Computed values

Q: What does G₀W₀@r2SCAN give for Al1 As1 O3 (R-3)?
A: The computed electronic energy gap E_g in the G0W0 approximation is 6.48 eV.

Task: estimate the G₀W₀@r2SCAN result for Cd3 Cl16 Hg1 Li8 (Pm).
Answer: computed electronic energy gap E_g in the G0W0 approximation 4.36 eV

In the lab, Ga1 Hg1 In1 S4 (hexagonal) shows a band gap of 2.3 eV.
Q: What does G₀W₀@r2SCAN give for Ga1 Hg1 In1 S4 (I-4)?
A: The computed electronic energy gap E_g in the G0W0 approximation is 2.68 eV.

Q: What does G₀W₀@r2SCAN give for Cl2 Pt1 S6 (P21/c)?
A: The computed electronic energy gap E_g in the G0W0 approximation is 3.20 eV.

Task: estimate the G₀W₀@r2SCAN result for Be9 Br2 Se2 Te6 (P-4m2).
Answer: computed electronic energy gap E_g in the G0W0 approximation 3.31 eV

Task: estimate the G₀W₀@r2SCAN result for Br1 Cl1 Nb2 O4 (P-1).
Answer: computed electronic energy gap E_g in the G0W0 approximation 3.40 eV

Q: What does G₀W₀@r2SCAN give for Bi1 F6 Li1 (R-3)?
A: The computed electronic energy gap E_g in the G0W0 approximation is 7.04 eV.

Task: estimate the G₀W₀@r2SCAN result for Li2PbZnO4 (P2/m).
Answer: computed electronic energy gap E_g in the G0W0 approximation 3.06 eV

Q: What does G₀W₀@r2SCAN give for As1 F8 Tl1 (P1)?
A: The computed electronic energy gap E_g in the G0W0 approximation is 5.70 eV.

Q: What does G₀W₀@r2SCAN give for O4 Pb1 Si1 (I41/amd)?
A: The computed electronic energy gap E_g in the G0W0 approximation is 2.27 eV.

Task: estimate the G₀W₀@r2SCAN result for F7 In1 Pb1 (P-1).
Answer: computed electronic energy gap E_g in the G0W0 approximation 5.03 eV

Task: estimate the G₀W₀@r2SCAN result for KAs4O6Cl (P6/mmm).
Answer: computed electronic energy gap E_g in the G0W0 approximation 5.76 eV

Q: What does G₀W₀@r2SCAN give for Ge1 Li2 O4 Zn1 (I-4)?
A: The computed electronic energy gap E_g in the G0W0 approximation is 6.06 eV.

Q: What does G₀W₀@r2SCAN give for GeSi6C7 (Cmc21)?
A: The computed electronic energy gap E_g in the G0W0 approximation is 3.33 eV.

Task: estimate the G₀W₀@r2SCAN result for LaWO4Cl (Pnma).
Answer: computed electronic energy gap E_g in the G0W0 approximation 5.54 eV

Q: What does G₀W₀@r2SCAN give for Ge1 O1 (Pca21)?
A: The computed electronic energy gap E_g in the G0W0 approximation is 3.31 eV.

Task: estimate the G₀W₀@r2SCAN result for Mo1 O8 V2 (Pmn21).
Answer: computed electronic energy gap E_g in the G0W0 approximation 2.72 eV

Task: estimate the G₀W₀@r2SCAN result for TiSnO4 (Cmmm).
Answer: computed electronic energy gap E_g in the G0W0 approximation 3.70 eV

Task: estimate the G₀W₀@r2SCAN result for Ca2PbBi2O9 (R-3).
Answer: computed electronic energy gap E_g in the G0W0 approximation 2.80 eV

Measurements on SrCrO4 (P21/c) find a band gap of 2.45 eV (monazite-type, optical absorption).
Task: estimate the G₀W₀@r2SCAN result for monazite-type SrCrO4.
Answer: computed electronic energy gap E_g in the G0W0 approximation 5.28 eV

Experimentally, TiO2 (I41/amd) has a band gap of 3.2 eV (anatase, bulk).
Q: What does G₀W₀@r2SCAN give for anatase TiO2 (I41/amd)?
A: The computed electronic energy gap E_g in the G0W0 approximation is 3.73 eV.

Task: estimate the G₀W₀@r2SCAN result for Ge1 S6 Sn2 (P-31m) (against: ZnO).
Answer: computed electronic energy gap E_g in the G0W0 approximation 2.34 eV

Task: estimate the G₀W₀@r2SCAN result for olivine-type LiInSiO4.
Answer: computed electronic energy gap E_g in the G0W0 approximation 6.24 eV

In experiments on ZnAl2Se4 (I-4), the band gap is 3.68 eV (single crystal, 10 K, direct, from A exciton series limit, E||c, excitonic reflection spectra).
Task: estimate the G₀W₀@r2SCAN result for ZnAl2Se4 (I-4) (atoms: as cut).
Answer: computed electronic energy gap E_g in the G0W0 approximation 3.97 eV